Calculated properties

TeMoO6 (I4/m) by PBE → volume 13 Å³ per atom
ordered Si0.25Ge0.75O2 (Pmmm) by RPBE → volume 10 Å³ per atom
Ta3Nb5N8 (P3m1) by PBEsol → volume 11 Å³ per atom
HfCrCN (P3m1) by PBE → volume 10 Å³ per atom
ordered Hf0.5Ti0.5Ge (Pmma), -3.6% uniaxial deformation along [001] by PBEsol → volume 17 Å³ per atom
beta-PbF2 by LDA → volume 16 Å³ per atom [measured: volume = 18.02 Å³/atom (diffraction)]
Y2GeSiO7 (Pm), +2% (001) biaxial strain by PBE → volume 14 Å³ per atom
HfTi3Si4 (Pm), -1.5% uniaxial strain along [100] by PBEsol → volume 15 Å³ per atom
HfZrCN (Cm) by LDA → volume 12 Å³ per atom
zinc-blende Si0.5Sn0.5 by PET-OMAD-S (machine-learned potential) → volume 27 Å³ per atom
Ni by CHGNet 0.3.0 (machine-learned potential) → volume 11 Å³ per atom [measured: volume = 10.94 Å³/atom (diffraction)]
Ba2SrMn2O7 (I4/mmm) by PBE+U → volume 14 Å³ per atom
Ba2BiNbO6 (P4/mmm), at 2 GPa by PET-OMAD-S (machine-learned potential) → volume 15 Å³ per atom
ordered Zr0.25Ti0.75N (Cmmm), +1.6% (001) biaxial strain by PBE → volume 11 Å³ per atom
corundum V2O3 (R-3c) by PBEsol → volume 9 Å³ per atom [measured: volume = 9.91 Å³/atom (diffraction)]
cubic perovskite SrZrO3 by PBE → volume 15 Å³ per atom [measured: SrZrO3 (Pnma): volume = 13.79 Å³/atom (diffraction)]
1T-HfS2 (P-3m1), +2% uniaxial strain along [1-100] by PBE+D3(BJ) → volume 22 Å³ per atom
ZnSe, -1.5% (110) biaxial strain by PBE → volume 23 Å³ per atom [measured: unstrained ZnSe (F-43m): volume = 22.55 Å³/atom (diffraction)]
KLaRu2O6 (P4/mmm) by MACE-MPA-0 (machine-learned potential) → volume 13 Å³ per atom
Cu3TaSe2S2 (Cmm2) by PET-MAD-S 1.6 (machine-learned potential) → volume 22 Å³ per atom
Bi8Te9 (R-3m) by GFN1-xTB (tight binding) → volume 31 Å³ per atom [measured: volume = 34.02 Å³/atom (diffraction)]
Fe2B (I4/mcm), ferromagnetic by LDA → volume 8 Å³ per atom [measured: Fe2B (I4/mcm): volume = 9.24 Å³/atom (diffraction)]
Pr2CuO4 (I4/mmm) by CHGNet 0.3.0 (machine-learned potential) → volume 14 Å³ per atom [measured: volume = 13.69 Å³/atom (diffraction)]
ReMoO6 (P4/mmm), +1% uniaxial strain along [100] by r2SCAN → volume 13 Å³ per atom
rutile GeO2 (P42/mnm) by rigid-ion Morse (force field) → volume 9 Å³ per atom [measured: volume = 9.22 Å³/atom (diffraction)]
fcc Co by EAM (force field) → volume 11 Å³ per atom [measured: volume = 11.17 Å³/atom (diffraction)]
La2PbSnO6 (R-3), +2% (0001) biaxial strain by MACE-MPA-0+D3(BJ) (machine-learned potential) → volume 17 Å³ per atom
CuMoN2 (P63/mmc) by PET-OMat-S (machine-learned potential) → volume 10 Å³ per atom
corundum-type Ti2O3, -0.5% (10-10) biaxial strain by GFN1-xTB (tight binding) → volume 9 Å³ per atom [measured: unstrained Ti2O3 (R-3c): volume = 10.53 Å³/atom (diffraction)]
C15 MgZn2 (Fd-3m) by optB88-vdW → volume 17 Å³ per atom [measured: MgZn2 (P63/mmc): volume = 16.23 Å³/atom (diffraction)]
Pt2Pd3RuSi3 (Pm), -0.75% uniaxial deformation along [100] by r2SCAN → volume 14 Å³ per atom
LaCuOSe (P4/nmm), -0.5% (110) biaxial strain by PET-MAD-S 1.6 (machine-learned potential) → volume 18 Å³ per atom [measured: unstrained LaCuOSe (P4/nmm): volume = 18.19 Å³/atom (diffraction)]